Computed values

Crystal; Symmetry; System; Functional; Theoretical VBM–CBM gap [eV]; observed
TiS3; P21/m; -; SCAN+rVV10; 0.49; optical gap 1.07 eV (at an unstated temperature, from the photocurrent's spectrum, on interconnected ribbons)
Ti2S; P63/mmc, hexagonal; using the Ti2Se cell parameters; DFT (r2SCAN); 0.00; unstrained Ti2S (Pnnm): band gap 0 eV (metallic, no gap)
NaRuFeP2; F222; I-4m2 order; v2-sregTM; 0.00; -
Y2Zn17; R-3m, rhombohedral; -1.2% isotropic strain within the (0001) plane; DFT (r2SCAN); 0.00; -